Computed values

## CrBaP2O7 [P-1]
r2SCAN+U results
calculated minimum direct energy gap: 2.88 eV
calculated E_g (with SOC): 2.84 eV

## PbBaSi2O6 [P21]
r2SCAN results
calculated minimum direct energy gap: 4.45 eV

## hexagonal gadolinium oxysulphide [P-3m1]
HSE06 results
calculated minimum direct energy gap: 4.32 eV
calculated E_g (with SOC): 4.04 eV
expt.: optical gap 4.6 eV (roughly, at an unstated temperature)

## V2MgO5 [Cmcm]
HSE06 results
calculated minimum direct energy gap: 3.87 eV

## SnRbS4 [P21/c]
r2SCAN+rVV10 results
calculated minimum direct energy gap: 1.79 eV

## Sc3O4Br [Pmmn]
HSE06 results
calculated minimum direct energy gap: 4.17 eV
calculated E_g (with SOC): 3.62 eV

## holmium digermanate pyrogermanate
HSE06 results
remark: 4f levels left out
calculated minimum direct energy gap: 5.77 eV

## YZnAsO [P4/nmm]
HSE06 results
calculated minimum direct energy gap: 1.81 eV
calculated E_g (with SOC): 1.71 eV
expt.: band gap 1.9 eV (optical)

## OsSbTe [P21/c]
HSE06 results
calculated minimum direct energy gap: 1.78 eV

## Cr2MgF12 [P-1]
HSE06 results
calculated minimum direct energy gap: 2.84 eV

## barium trisulfide (BaS3) [P-421m]
HSE06 results
calculated minimum direct energy gap: 2.47 eV
calculated E_g (with SOC): 2.45 eV
expt.: BaS3 (P-421m): optical gap 2.6 eV (give or take 0.1, at room temperature, from a Tauc plot of transmittance, on a polycrystalline film), band gap 2.51 eV (nanostructure, diffuse reflectance)

## Li2TeO3 [C2/c]
HSE06 results
calculated minimum direct energy gap: 4.99 eV

## ScBiTe3 [Pnma]
HSE06 results
calculated minimum direct energy gap: 1.29 eV
calculated E_g (with SOC): 0.66 eV

## MnBiCa2O6 [Cmc21]
HSE06 results
calculated minimum direct energy gap: 3.12 eV

## SrBrCl [Pnma]
HSE06 results
calculated minimum direct energy gap: 5.91 eV
calculated E_g (with SOC): 5.80 eV

## yttrium thiophosphate (YPS4) [I41/acd]
HSE06 results
calculated minimum direct energy gap: 3.26 eV
calculated E_g (with SOC): 3.23 eV

## chalcostibite CuSbS2 [Pnma]
HSE06 results
calculated minimum direct energy gap: 1.69 eV
calculated E_g (with SOC): 1.63 eV
density: 4.92 g/cc
energy above the convex hull of competing phases: -20 meV per atom
expt.: smallest direct gap 1.6 eV (300 K, optical absorption), band gap 1.5 eV (approximate), density 4.95 g/cm³ (chalcostibite)

## InScTe3 [R3m]
HSE06 results
calculated minimum direct energy gap: 1.39 eV
calculated E_g (with SOC): 0.90 eV

## Ag2Ba2Te3 [R-3m]
r2SCAN+rVV10 results
calculated minimum direct energy gap: 1.75 eV

## HgAg2GeTe3S [Cm]
HSE06+D3 results
calculated minimum direct energy gap: 0.79 eV
calculated E_g (with SOC): 0.61 eV
density: 6.70 g/cc
energy above the convex hull of competing phases: 55 meV per atom

## Bi2Mg2Ca [P-3m1]
HSE06 results
calculated minimum direct energy gap: 1.08 eV
calculated E_g (with SOC): 0.47 eV

## SnSmF7 [P21/c]
HSE06 results
remark: 4f levels left out
calculated minimum direct energy gap: 7.66 eV

## MgIn2GeN4 [Pc]
HSE06+D3 results
calculated minimum direct energy gap: 2.31 eV
calculated E_g (with SOC): 2.30 eV
density: 6.06 g/cc
energy above the convex hull of competing phases: 15 meV per atom

## GaMg2CuS4 [Pmn21]
HSE06 results
calculated minimum direct energy gap: 3.04 eV